Simulation summary

MACE-MPA-0 (machine-learned potential) run on monoclinic NiCo3Si8 (space group C2/m, monoclinic), (001) plane strained biaxially by -0.5% finished: energy relative to the unstrained cell = 0.498 meV/atom, mean in-plane stress, positive in tension = -1.234 GPa
GGA-PBEsol run on K2GeF6 (space group P-3m1), -1% uniaxial strain along [0001] finished: static dielectric constant = 7.3
MS2 run on orthorhombic Ni2GeSi (space group Pmm2, orthorhombic) finished: formation energy = -0.28 eV per atom
EAM (force field) run on L11 PtCo finished: volume = 12.9 Å³ per atom [experiment: PtCo (P4/mmm): volume 13.34 Å³/atom (diffraction)]
GGA-PBEsol run on W5Mo2 (space group Fmmm), +3.6% uniaxial strain along [010], other dimensions held finished: density of states within about 0.2 eV of the Fermi level = 0.540 states/eV per atom, energy relative to the unstrained cell = 28.95 meV/atom, uniaxial stress, positive in tension = 16.02 GPa
GGA-PBE run on monoclinic Al4AsSb3 (space group Cm, monoclinic), (010)-plane biaxial strain: +1.5%, cell clamped out of plane finished: calculated smallest direct gap = 0.608 eV
GGA-PBEsol run on GdBi (space group Fm-3m), -1.6% biaxial strain in the (111) plane finished: lattice constant a = 6.263 Å, density = 9.909 g/cm³, mean distance to the nearest neighbour = 3.132 Å, shortest distance from Bi to its first shell of neighbours = 3.132 Å, longest distance from Bi to its first shell of neighbours = 3.132 Å, strain normal to the (111) plane = 1.704 % [experiment: unstrained GdBi (rock salt, Fm-3m): a = 6.32 Å]
HSEsol run on Ge2S3Se, 2D sheet (remark: doubtful: the step to a band edge, which was taken from another method's bands, may not hold here) finished: electron affinity = 5.52 eV